compound; space group; system; functional; remark; result; experiment
Ti2WSi3C6; #156; -; PET-OMat-S (machine-learned potential); -; average volume per atom 11.8 A^3/atom; -
Cd2ZnS2Se; #156; -; DFT (LDA); -; average volume per atom 23.4 A^3/atom; -
V2CrCu; #123; -; DFT (PBEsol); -; Debye temperature from elastic constants 442.8 K; -
V5Se2; I4/mmm; -; r²SCAN+D3(BJ); -; average volume per atom 15.2 A^3/atom; -
CoPdGeSi3; #160; -; DFT (PBEsol); -; lowest optical phonon frequency at Γ (imaginary shown as negative) 77.23 cm⁻¹; -
Fe6CoPt2Ni; #99; pressure: 5 GPa; SevenNet-l3i5 (machine-learned potential); -; average volume per atom 12.1 A^3/atom; -
Zr2Co2Ni; #71; -; MACE-MPA-0 (machine-learned potential); -; lowest optical phonon frequency at Γ (imaginary shown as negative) 109.8 cm⁻¹; -
SnSe2; R-3m; +1% uniaxial strain along [11-20]; r²SCAN+D3(BJ); -; average volume per atom 26.8 A^3/atom; unstrained SnSe2 (P-3m1): volume = 25.73 Å³/atom (diffraction)
Co6BSn2; #189; -; PET-OMat-S (machine-learned potential); -; "elastic constant C44 59.02 GPa; Poisson's ratio from the Hill-averaged bulk and shear moduli 0.372; longitudinal wave velocity of the polycrystalline aggregate 4.727 km/s; isotropic aggregate V_S 2.134 km/s; Debye temperature from elastic constants 308.2 K"; -
Mn2N; P-31m; spins 120° order; WC; doubtful; relative total energy (ferromagnetic start = 0) -26.05 meV per Mn atom; -
PdS2Br6; #2; -; rVV10; -; bulk modulus 18 GPa; -
TaNbCo4; #187; -; MACE-MPA-0 (machine-learned potential); -; bulk modulus 217 GPa; -
copper germanate; #14; -1.5% biaxial strain parallel to (001); DFT (r2SCAN); -; "longest center-to-vertex distance in the O coordination polyhedron 2.055 Å; strain perpendicular to the (001) plane 1.258 %"; -
Co2AlGe; #225; -; WC; -; "electronic density of states near the Fermi level (within about 0.2 eV) 0.376 states/eV per atom; average v_F 5.003 10⁵ m/s; spin polarisation of the electronic states near the Fermi level 42.10 %; maximum site-projected spin moment 0.606 Bohr magnetons"; -
Ru2Ir9Co; #123; pressure: 3 GPa; DFT (r2SCAN); -; "electronic density of states near the Fermi level (within about 0.4 eV) 0.914 states/eV per atom; spin polarisation of the electronic states near the Fermi level -2.47 %; maximum site-projected spin moment 1.963 Bohr magnetons"; -
MnIr2Al; #123; -; DFT (LDA); -; "electronic density of states near the Fermi level (within about 0.2 eV) 0.482 states/eV per atom; average v_F 2.898 10⁵ m/s; spin polarisation of the electronic states near the Fermi level 74.52 %; maximum site-projected spin moment 3.270 Bohr magnetons"; -